Simulation summary

We ran DFT (r2SCAN) on fcc Ca (-1% uniaxial strain along [001]) and found that its cell volume per atom is 43.1 A^3/atom. As measured, unstrained Ca (Fm-3m) has a volume of 43.93 Å³/atom (298 K, diffraction).

We ran DFT (PBEsol) on PtCo₂Fe (space group Cm, monoclinic) (+1.5% uniaxial strain along [001]) and found that its mean density of states in a window of roughly ±0.4 eV centred on EF is 1.078 states/eV per atom, its spin polarization ratio near the Fermi energy is -60.84 % and its largest local magnetic moment (spin contribution) is 2.864 μ_B.

We ran DFT (PBEsol) on WZn₄O₇ (space group F4̄3m, cubic) (remark: without LO-TO splitting) and found that its highest phonon wavenumber at q = 0 (without LO–TO splitting) is 801 cm⁻¹.

We ran DFT (LDA) on Co (space group Im-3m) and found that its mean density of states in a window of roughly ±0.2 eV centred on EF is 1.545 states/eV per atom, its mean Fermi velocity ⟨vF⟩ is 2.951 10⁵ m/s, its spin polarization ratio near the Fermi energy is -80.10 % and its largest local magnetic moment (spin contribution) is 1.645 μ_B. Measurements on Co (Im-3m) find an ordered moment of 1.7 μB (film, for Co).

When Bi₂Cd₂AuAg (space group R3m, rhombohedral) (-1% biaxial strain in the (0001) plane) is calculated with SevenNet-l3i5 (machine-learned potential), the E(ε) − E(0) is 0.536 meV atom⁻¹ and the average of the two in-plane principal stresses (tension taken as positive) is -0.333 GPa.

We ran DFT (PBE) on LiCsSO (space group P3m1, trigonal) and found that its formation enthalpy is -0.95 eV per atom.

When MoN (space group P63/mmc) (+3% biaxial strain in the (0001) plane, other dimensions held) is calculated with DFT (r2SCAN), the calculated band gap is 0.00 eV. In the lab, unstrained MoN (hexagonal, ordered, P63mc) shows a band gap of 0 eV (a metal, no gap).

When TiZrHfTe₆ (space group P3m1, trigonal) (-1.5% biaxial strain in the (0001) plane) is calculated with optB88-vdW, the mean density of states in a window of roughly ±0.2 eV centred on EF is 0.348 states/eV per atom, the E(ε) − E(0) is 4.280 meV atom⁻¹ and the average of the two in-plane principal stresses (tension taken as positive) is -1.400 GPa.

We ran revPBE on a sheet of Ga2Se2Te and found that its mean density of states in a window of roughly ±0.2 eV centred on EF is 0.286 states/eV per atom.

We ran PBE+D3(BJ) on TiS2 (space group P-3m1) (on the lattice of SnS2) and found that its elastic stiffness constant C33 is 5.05 GPa, its elastic stiffness constant C44 is 7.89 GPa and its Hill-averaged Poisson ratio is -0.025.

We ran rev-vdW-DF2 on Ga₄Tl₄SSe₇ (space group Pm, monoclinic) (+3% biaxial strain in the (001) plane) and found that its E(ε) − E(0) is 9.947 meV atom⁻¹ and its average of the two in-plane principal stresses (tension taken as positive) is 1.868 GPa.

We ran MACE-MPA-0 (machine-learned potential) on PtCoSi₂ (space group P2₁, monoclinic) and found that its cell volume per atom is 12.7 A^3/atom.

When Zn₂Hg₃Cd₃Se₈ (space group Cmm2, orthorhombic) (+2.4% biaxial strain in the (001) plane) is calculated with DFT (PBE) (remark: doubtful: the gap is so narrow that the bands may be crossed or inverted), the calculated direct band gap is 0.029 eV.

We ran DFT (PBE) on TiZrHf₃N₅ (space group Imm2, orthorhombic) and found that its formation enthalpy is -1.74 eV per atom.

We ran DFT (PBE) on Ru₂PbBaO₆ (space group I4̄2m, tetragonal) and found that its magnetic moment per atom is 0.38 μB/atom.

We ran CHGNet 0.3.0 (machine-learned potential) on Ga₃InO₆ (space group R3, rhombohedral) and found that its cell volume per atom is 10.8 A^3/atom.

When TaCu (space group Pm-3m) is calculated with PET-OMat-S (machine-learned potential) (remark: without LO-TO splitting), the highest phonon wavenumber at q = 0 (without LO–TO splitting) is 155 cm⁻¹.

We ran MACE-MPA-0 (machine-learned potential) on Mo₂WV₂C₅ (space group R3̄m, rhombohedral) and found that its cell volume per atom is 9.9 A^3/atom.

When Mn (space group Fm3̄m, cubic) is calculated with DFT (LDA) (remark: doubtful), the mean density of states in a window of roughly ±0.2 eV centred on EF is 1.526 states/eV per atom and the mean Fermi velocity ⟨vF⟩ is 3.952 10⁵ m/s.

When In2Ga2AlAs5 (space group R3m) (+2.4% shear strain between [11-20] and [1-100]) is calculated with DFT (PBEsol), the calculated band gap is 0.00 eV.

When ZnCdCaS₃ (space group P3m1, trigonal) (+2% biaxial strain in the (0001) plane) is calculated with hybrid DFT (HSE06), the calculated direct band gap is 2.385 eV.

We ran DFT (r2SCAN) on AlB3P4 (space group Amm2) and found that its calculated band gap is 0.56 eV.

When Cu₂CaPbSe₄ (space group P4/mmm, tetragonal) is calculated with MACE-MPA-0 (machine-learned potential), the frequency of the lowest Γ-point optical mode (negative values denote imaginary frequencies) is 29.36 cm⁻¹.

We ran MACE-MPA-0 (machine-learned potential) on Y₂GeSiO₇ (space group Cm, monoclinic) and found that its Voigt–Reuss–Hill shear modulus is 50.30 GPa, its aggregate Young's modulus Y (VRH) is 133.3 GPa, its Hill-averaged Poisson ratio is 0.325, its vL (polycrystal) is 6.781 km s⁻¹, its aggregate shear-wave velocity VS is 3.453 km s⁻¹ and its elastic Debye temperature θD is 478.3 K.

We ran PBEsol+D3 on Al₅InSb₆ (space group P31m, trigonal) and found that its formation enthalpy is -0.10 eV per atom.

We ran DFT (r2SCAN) on a 2D slab of HfSeTe and found that its EA is 4.69 eV.

We ran PET-OMat-S (machine-learned potential) on CoPdTe₂Se₂ (space group P2/m, monoclinic) and found that its Voigt–Reuss–Hill shear modulus is 16.14 GPa and its aggregate Young's modulus Y (VRH) is 43.13 GPa.

We ran DFT (PBEsol) on AlBN₂ (space group P3m1, trigonal) (-3% uniaxial strain along [11-20]) and found that its calculated direct band gap is 4.808 eV.

We ran r²SCAN+rVV10 on BN (space group Fmm2) (-3% uniaxial strain along [010]) (remark: without LO-TO splitting) and found that its highest phonon wavenumber at q = 0 (without LO–TO splitting) is 1364 cm⁻¹. Experimentally, unstrained BN (hexagonal layered (h-BN), P63/mmc) has a highest zone-centre phonon of 1365 cm⁻¹ (powder, Raman spectroscopy).

We ran DFT (r2SCAN) on Co₃Ti₄NaO₁₂ (space group Immm, orthorhombic) and found that its magnetic moment per atom is 0.10 μB/atom.

We ran DFT (LDA) on tetragonal K2SnCl6 (space group P4/mnc) (-1.5% uniaxial strain along [001]) and found that its average electron effective mass is 0.52 mₑ.

We ran SCAN on GaAl3S6 (space group R3) and found that its directionally averaged hole effective mass (harmonic mean) is 0.668 mₑ.